Computed values

compound  space group  measured  method  result
Mg-Cd-Bi compound Mg2CdBi2  R3m  -  DFT (r2SCAN)  density 5.97 g/cm³; cohesive energy 1.97 eV/atom; states at Fermi level 0.087 per eV per atom
cubic perovskite MnKF3  Pm-3m  volume = 14.70 Å³/atom (298 K, diffraction)  hybrid DFT (HSE06)  volume 14.9 Å³ per atom